Volume: calculated and measured

LiMoO2(AsO4) (Pna21). Calculations give 11.41 Å³/atom with DFT-r2SCAN and 11.2 Å³/atom with r2SCAN+rVV10. Measurements give 11.39 Å³/atom (diffraction).

Na2Lu2B2TeO10 (P21/c). Calculations give 11.53 Å³/atom with r2SCAN+rVV10 and 11.66 Å³/atom with DFT-r2SCAN. Experiment gives 11.66 Å³/atom (293 K, diffraction).

C16H12O2 (P21/c). Calculations give 9.551 Å³/atom with rVV10, 9.349 Å³/atom with SevenNet-l3i5+D3(BJ) (machine-learned potential) and 9.706 Å³/atom with HSE06+D3. Measurements give 9.68 Å³/atom (296 K, diffraction).

HoMn2 (Fd-3m). Calculations give 19.65 Å³/atom with DFT-r2SCAN. In the lab it is 17.58 Å³/atom (diffraction) and 17.29 Å³/atom (diffraction).

C4HN5 (P21/c). Calculations give 12.57 Å³/atom with PET-MAD-S 1.6+D3(BJ) (machine-learned potential), 12.25 Å³/atom with r2SCAN+D3(BJ) and 12.36 Å³/atom with r2SCAN+D3(BJ)-ATM. In the lab it is 12.52 Å³/atom (110 K, diffraction).

C22H16N2 (P21/c). Calculations give 9.847 Å³/atom with r2SCAN+D3(BJ), 9.579 Å³/atom with PET-OMAD-S+D3(BJ) (machine-learned potential) and 10.2 Å³/atom with HSE06+D3. In the lab it is 10.29 Å³/atom (120 K, diffraction).

C12H22O6Zn (P-1). Calculations give 8.57 Å³/atom with r2SCAN+rVV10. In the lab it is 9.13 Å³/atom (100 K, diffraction).

BaFe2S3 (Cmcm). Calculations give 22.57 Å³/atom with DFT-r2SCAN, 18.98 Å³/atom with DFT-PBEsol and 20.14 Å³/atom with DFT-PBE. Measurements give 21.70 Å³/atom (diffraction).

C15H21Br3 (R3). Calculations give 10.21 Å³/atom with r2SCAN+rVV10. Measurements give 10.84 Å³/atom (296 K, diffraction).

YbPb (P4/mmm). Calculations give 28.31 Å³/atom with DFT-r2SCAN, 27.41 Å³/atom with DFT-PBEsol and 29.97 Å³/atom with MACE-MPA-0 (machine-learned potential). Measurements give 28.72 Å³/atom (diffraction).

LiBa4Mo2N7 (P2/c). Calculations give 18.38 Å³/atom with DFT-r2SCAN. In the lab it is 18.27 Å³/atom (diffraction).

CaGe(PO4)2 (C2/c). Calculations give 11.56 Å³/atom with DFT-PBEsol, 11.54 Å³/atom with DFT-r2SCAN and 11.67 Å³/atom with PBE0. Measurements give 11.48 Å³/atom (293 K, diffraction).

MoAl5 (R-3c). Calculations give 15.18 Å³/atom with DFT-PBEsol, 15.51 Å³/atom with DFT-PBE and 15.16 Å³/atom with DFT-r2SCAN. Measurements give 15.47 Å³/atom (diffraction).

LuPt2Si2 (I4/mmm). Calculations give 16.72 Å³/atom with DFT-r2SCAN, 16.47 Å³/atom with DFT-PBEsol and 16.77 Å³/atom with DFT-HSE06. Experiment gives 16.67 Å³/atom (diffraction).

Li2CdSnS4 (Pmn21). Calculations give 23.39 Å³/atom with DFT-PBE, 22.83 Å³/atom with DFT-r2SCAN and 22.85 Å³/atom with DFT-HSE06. Measurements give 22.48 Å³/atom (296 K, diffraction).

C8H34Co4N4O18P6 (P-1). Calculations give 9.54 Å³/atom with r2SCAN+rVV10. In the lab it is 10.04 Å³/atom (293 K, diffraction).